Simulation summary

With DFT-PBE, we obtain for RhCoCuNi (space group Pmm2) an atomic volume of 12 Å³ per atom. Calculations on a sheet of SnPtSe4 (space group C2/m) (2-layer slab) with optB88-vdW yield a calculated Eg (direct) of 0.706 eV. With DFT-PBEsol, we obtain for a B_i^0 center in hexagonal niobium diboride (supercell of 24 atoms) a DOS within ~0.4 eV of EF of 0.293 states/eV per atom. Calculations on an InVC2(11-20) slab (space group R3m) (5.1 Å thick film) with DFT (LDA) yield an electron work function of 4.4 eV. With DFT (r2SCAN), we obtain for Si substituting for Sb in CuPt-ordered In2AsSb (space group R3m) (1 in 7) a DOS within ~0.4 eV of EF of 0.137 states/eV per atom. With DFT (LDA), we obtain for SnGe (space group P63mc) an a-axis lattice constant of 4.261 Å, a lattice constant c of 7.014 Å, a ρ of 5.760 g/cm^3, a mean nearest-neighbour distance of 2.613 Å and a closest contact distance among atoms other than hydrogen of 2.613 Å. Calculations on Al6SbAs4P (space group Cm) with RPBE yield a harmonic mean of the directional hole effective masses of 0.268 m_0. With HSE06@PBE, we obtain for a (0001) film of SiO2 (silicon(IV) oxide) (around 9 Å in thickness) a calculated E_gap of 5.6 eV. With SevenNet-l3i5+D3(BJ) (machine-learned potential), we obtain for a sheet of BiTeCl (bismuth tellurium chloride) (space group P63mc) (1-layer) an energy of cleavage of 0.3 J/m^2. With MACE-MPA-0 (machine-learned potential), we obtain for KAgCu6O4 (space group R-3m) (remark: doubtful: it relaxed to a cell whose proportions differ from the given one's by over 8%) a formation energy of -0.5 eV per atom. With DFT-PBE, we obtain for a Ta6CN5(010) slab (space group Amm2) (4.6 Å thick film) a mean nearest-neighbour distance of 2.018 Å, a distance between the top and bottom atomic planes of the slab of 3.523 Å and a shortest interatomic distance of 2.003 Å. With DFT-PBEsol, we obtain for Li2VAlO4 (space group Pmmn) a largest on-site spin moment of 1.384 Bohr magnetons. With DFT-PBE, we obtain for a PtCu5(100) slab (space group C2/m) (12.9 Å thick film) a mean nearest-neighbour distance of 2.589 Å, a distance between the top and bottom atomic planes of the slab of 10.67 Å and a shortest interatomic distance of 2.581 Å. Calculations on Cl substituting for S (next to 3 Sc) in a sheet of Sc2Ge2S5 (1 in 20) with DFT-PBEsol (remark: doubtful: the moment doesn't fit the electron count, so bands are partly filled on this k-mesh) yield a cell spin magnetic moment of 0.555 Bohr magnetons and a largest on-site spin moment of 0.084 Bohr magnetons. With DFT (r2SCAN), we obtain for Y3SbAs2 (space group Immm) (remark: doubtful: it includes the strain energy of another functional's geometry) an YSb–YAs mixing energy (Fm-3m endmembers as reference) of 31.16 meV per atom. Calculations on a N_O center (site 6 of 9) in rhombohedral C3S (substitution level 1/15) with DFT (LDA) yield a cell spin magnetic moment of 1 Bohr magnetons and a largest on-site spin moment of 0.441 Bohr magnetons. Calculations on NbWAlC (space group P-6m2) with DFT-PBE yield a DOS within ~0.4 eV of EF of 0.457 states/eV per atom. Calculations on Janus PtSSe (space group P3m1) with MS2 (remark: doubtful: it includes the strain energy of another functional's geometry) yield a formation energy of -0.3 eV per atom. With DFT-PBE, we obtain for a Cd4HgTe5(100) slab (space group Imm2) (4.7 Å thick film) a calculated Eg (direct) of 1.741 eV. When bulk Cd4HgTe5 (alloy, F-43m) is measured, the band gap is 1.05 eV (300 K, optical transmission). Calculations on a Ti_Mo center in beta-molybdenum digermanide (+1% biaxial strain in the (001) plane, 1/9 doping) with optB88-vdW (remark: doubtful: it includes the strain energy of another functional's geometry) yield a substitutional energy of -0.6 eV. With DFT-PBE, we obtain for alpha-gallium sesquioxide a harmonic mean of the directional hole effective masses of 1.430 m_0 and a highest Gamma-point phonon wavenumber of the calculated cell of 643.0 cm^-1. Calculations on V substituting for W in C15 HfW2 (space group Fd-3m) (1 in 16) with DFT (r2SCAN) yield a DOS within ~0.4 eV of EF of 0.447 states/eV per atom. With DFT (LDA), we obtain for the (100) surface of SrCa2F6 (space group I4/mmm) (7.8 Å film) a calculated Eg (direct) of 5.766 eV. Calculations on the (010) surface of TiSi (titanium monosilicide) (space group Cmmm) (12.3 Å thick film) with DFT (r2SCAN) yield a DOS within ~0.2 eV of EF of 0.632 states/eV per atom.